Calculated properties

crystal; space group; system; functional; result; lab value
tetragonal calcium copper nitride Ca2CuN2; #139; -; r2SCAN; "lattice constant a 3.531 Å; lattice constant c 12.28 Å; density 3.724 g/cm³; mean distance to the nearest neighbour 2.047 Å"; -
tetragonal intermetallic Au2Cu3; #139; P = 3 GPa; r2SCAN; "lattice constant a 3.055 Å; lattice constant c 14.63 Å; density 14.22 g/cm³; mean distance to the nearest neighbour 2.578 Å; shortest distance from Cu to its first shell of neighbours 2.482 Å; longest distance from Cu to its first shell of neighbours 3.055 Å"; -
orthorhombic zirconium niobium carbide ZrNb2C2; #71; -; r2SCAN; "lattice constant a 3.247 Å; lattice constant b 4.369 Å; lattice constant c 9.982 Å; density 7.060 g/cm³; mean distance to the nearest neighbour 2.212 Å"; -
rhombohedral barium strontium platinum germanide BaSrPtGe; #160; -; r2SCAN; "lattice constant a 4.440 Å; lattice constant c 25.62 Å; density 5.611 g/cm³; mean distance to the nearest neighbour 2.920 Å"; -
rhombohedral ordered Sn0.4Si0.4Ge0.2; #160; under uniaxial strain of -2.4% in the [0001] direction; r2SCAN; "lattice constant a 4.222 Å; lattice constant c 50.34 Å; density 4.696 g/cm³; mean distance to the nearest neighbour 2.488 Å; shortest distance from Ge to its first shell of neighbours 2.365 Å; longest distance from Ge to its first shell of neighbours 2.598 Å"; -
AlSb; F-43m; at 2 GPa; r2SCAN; "lattice constant a 6.115 Å; density 4.320 g/cm³; mean distance to the nearest neighbour 2.648 Å; shortest distance from Al to its first shell of neighbours 2.648 Å; longest distance from Al to its first shell of neighbours 2.648 Å; change in volume -3.271 %"; "AlSb (F-43m) at ambient pressure: density = 4.26 g/cm³ (300 K); AlSb (zincblende, F-43m) at ambient pressure: a = 6.14 Å (298 K)"
chalcopyrite CuInTe2; -; -; r2SCAN; "lattice constant a 6.233 Å; lattice constant c 12.49 Å; density 5.936 g/cm³; mean distance to the nearest neighbour 2.646 Å"; a = 6.2, c = 12.44 Å, density = 6.1 g/cm³ (chalcopyrite)
rhombohedral ordered PbS0.5Te0.5; #166; -; PBEsol; "lattice constant a 4.363 Å; lattice constant c 21.34 Å; density 8.130 g/cm³; mean distance to the nearest neighbour 3.033 Å"; -
wurtzite AlP; P63mc; -; r2SCAN; "lattice constant a 3.862 Å; lattice constant c 6.346 Å; density 2.348 g/cm³; mean distance to the nearest neighbour 2.367 Å; mean distance from Al to its 4 nearest neighbours 2.370 Å"; AlP (cubic, F-43m): density = 2.4 g/cm³ (300 K)
orthorhombic Pb3ZnSTe3; #38; -; HSE06; "lattice constant a 4.437 Å; lattice constant b 11.86 Å; lattice constant c 9.869 Å; density 7.045 g/cm³; mean distance to the nearest neighbour 2.753 Å; mean distance from Te to its nearest neighbour 2.722 Å"; -
Ba2AgCu; R3m; -1% biaxial strain in the (11-20) plane; r2SCAN; "lattice constant a 4.610 Å; lattice constant c 24.87 Å; density 4.814 g/cm³; mean distance to the nearest neighbour 3.018 Å; shortest distance from Ba to its first shell of neighbours 3.374 Å; longest distance from Ba to its first shell of neighbours 3.421 Å"; -
chalcopyrite CdGeAs2; #122; under uniaxial strain of -3% in the [110] direction; r2SCAN; "lattice constant a 5.894 Å; lattice constant c 11.49 Å; density 5.575 g/cm³; mean distance to the nearest neighbour 2.479 Å; shortest distance from As to its first shell of neighbours 2.432 Å; longest distance from As to its first shell of neighbours 2.639 Å"; "unstrained CdGeAs2 (I-42d): density = 5.6 g/cm³ (crystalline state); unstrained CdGeAs2 (chalcopyrite, I-42d): a = 5.943, c = 11.217 Å (298 K)"
tetragonal intermetallic SrMg2Bi2; #139; -; HSE06; "lattice constant a 4.563 Å; lattice constant c 14.88 Å; density 5.939 g/cm³; mean distance to the nearest neighbour 3.104 Å"; -
tetragonal copper aluminum telluride CuAlTe2; #122; -; HSE06; "lattice constant a 6.071 Å; lattice constant c 12.01 Å; density 5.190 g/cm³; mean distance to the nearest neighbour 2.612 Å; shortest distance from Al to its first shell of neighbours 2.632 Å; longest distance from Al to its first shell of neighbours 2.632 Å"; a = 5.976, c = 11.8 Å (chalcopyrite, 298 K), density = 5.5 g/cm³ (chalcopyrite)
rhombohedral KClF6; #148; -; r2SCAN; "lattice constant a 7.402 Å; lattice constant c 7.106 Å; density 2.785 g/cm³; mean distance to the nearest neighbour 1.931 Å; shortest distance from F to its first shell of neighbours 1.796 Å; longest distance from F to its first shell of neighbours 1.796 Å"; -
MgCdSn2Sb4; I-4; -; r2SCAN; "lattice constant a 6.565 Å; lattice constant c 12.94 Å; density 5.127 g/cm³; mean distance to the nearest neighbour 2.825 Å"; -